Simulation summary

formula	space group	case	theory	remark	calculated bandgap energy [eV]	lab value
NaZn2AlTe4	I-42m, No. 121	-	HSE06	-	2.10	-
LaCaSi4	I-4m2	on the lattice of SrCaSi4	r2SCAN	-	0.00	-
AlIn3Se4	Pm-3m, No. 221	-	MVS	-	0.00	-
TiSe2	Pbcn, No. 60	-0.8% isotropic strain within the (001) plane	HSE06	-	0.42	unstrained TiSe2 (1T, normal state (1x1x1), P-3m1): band gap = 0.08 eV (300 K, ARPES)
gahnite (ZnAl2O4)	-	-	HSE06	-	5.98	-
AlWO4	Cmmm, No. 65	-	HSE06	-	0.00	-
Ag4Cu4Bi3Sb	P-43m	-	r2SCAN	-	0.00	-
Ag2InBS4	I-4, No. 82	+2% isotropic strain within the (001) plane	r2SCAN	-	1.50	-
c-Zr3N4	I-43d	-	LDA	-	0.61	band gap = 1.6 eV (cubic Th3P4 type, direct; spectroscopy combined with theory, soft X-ray spectroscopy)
LaIrGe	P4/nmm, No. 129	-	HSE06	doubtful	0.26	LaIrGe (tI12 (LaPtSi), I41md): band gap = 0 eV (a metal, no gap)
Sr2SiSe5	Cm, No. 8	using the Ba2SiSe5 cell parameters	HISS	-	2.38	-
BeZnTe2	P-4m2, No. 115	-	PBE0	-	3.20	-